DFT results

ordered SnS1.25Se0.75 (No. 8), Cm site ordering, fraction of unlike pairs = 50% by MACE-MPA-0 (machine-learned potential) (remark: doubtful: it includes the strain energy of another functional's geometry) -> formation energy -0.36 eV per atom
In6AlGaTe8 (Amm2) by r²SCAN -> formation energy -0.40 eV per atom
Rb2AgTaS4 (No. 70) by r²SCAN -> formation energy -1.24 eV per atom
cubic BaZrO3 (Pm-3m) by PBEsol -> formation energy -3.42 eV per atom; vs measured: formation enthalpy -1780 kJ/mol, or -3.689 eV/atom (298 K, Barin's thermochemical tables)
Ni2GaGe3 (No. 20) by PBE -> formation energy -0.23 eV per atom
ZnSnS2 (No. 187) by rev-vdW-DF2 -> formation energy -0.52 eV per atom
Y2Sc3N5 (C2/m) by PET-OMAD-S (machine-learned potential) -> formation energy -1.96 eV per atom
Re3WS4Se4, isolated sheet by PBE (remark: doubtful: it includes the strain energy of another functional's geometry) -> formation energy -0.33 eV per atom
NbWSSe3 (No. 156) by r²SCAN (remark: doubtful: it includes the strain energy of another functional's geometry) -> formation energy -0.86 eV per atom
NaNiVO4 (No. 63) by PBE+U -> formation energy -2.03 eV per atom
ordered In0.5Ga0.5AlSe3 (No. 6) by PBE+D3(BJ) (remark: doubtful: it includes the strain energy of another functional's geometry) -> formation energy -0.65 eV per atom
La2NiTiO6 (Fm-3m) by PBEsol -> formation energy -2.90 eV per atom
LaNi2BiSi (I4mm) by PBE -> formation energy -0.57 eV per atom
ZrSiO4 (P4/mmm) by PBE -> formation energy -2.25 eV per atom; vs measured: ZrSiO4 (phase not stated): formation enthalpy -484 kcal/mol (298 K)
GeY2Sb2Te7 (P3m1) by LDA (remark: doubtful: it includes the strain energy of another functional's geometry) -> formation energy -0.65 eV per atom
Hf2ZrCN2 (No. 12), C2/m-type ordering by PBEsol (remark: doubtful: it includes the strain energy of another functional's geometry) -> formation energy -1.84 eV per atom
Ba3GdInS6 (No. 167) by PBE+U -> formation energy -2.07 eV per atom
ordered ZnS0.5Se0.5 (No. 156), P3m1 site ordering, fraction of unlike pairs = 38% by PBEsol -> formation energy -0.73 eV per atom
CsNaPdI2Br4 (I-4m2) by PBE (remark: doubtful: it includes the strain energy of another functional's geometry) -> formation energy -0.92 eV per atom
LaTiTaO6 (P312) by RPBE (remark: doubtful: it includes the strain energy of another functional's geometry) -> formation energy -3.00 eV per atom
Ni3Ag2Cu7 (No. 115) by PET-OMat-S (machine-learned potential) -> formation energy 0.09 eV per atom
ordered FeS0.5Se0.5 (No. 99) by LDA -> formation energy -0.51 eV per atom
Ti2CN (No. 25) by TPSS (remark: doubtful: it includes the strain energy of another functional's geometry) -> formation energy -1.43 eV per atom
ZrSi7C8 (No. 156) by PET-OMAD-S (machine-learned potential) -> formation energy -0.16 eV per atom
In3P2As (No. 8), Cm site ordering, fraction of unlike pairs = 44% by r²SCAN -> formation energy -0.37 eV per atom
ordered Ta0.5Nb0.5N (No. 164), P-3m1 site ordering, fraction of unlike pairs = 12% by PET-MAD-S 1.6 (machine-learned potential) -> formation energy -1.30 eV per atom
HfSi5Ge6 (No. 5) by PBEsol -> formation energy 0.18 eV per atom
ordered Hf0.25Ti0.75Si (No. 6) by MACE-MPA-0 (machine-learned potential) -> formation energy -0.77 eV per atom
Ti3NbO8 (No. 71) by r²SCAN (remark: doubtful: it includes the strain energy of another functional's geometry) -> formation energy -3.16 eV per atom
ScInGa2O6 (No. 146) by SevenNet-l3i5+D3(BJ) (machine-learned potential) -> formation energy -2.24 eV per atom
ZrMoO4F2 (Pmmm) by RPBE -> formation energy -2.57 eV per atom
Ga7YP8 (No. 156) by r²SCAN -> formation energy -0.55 eV per atom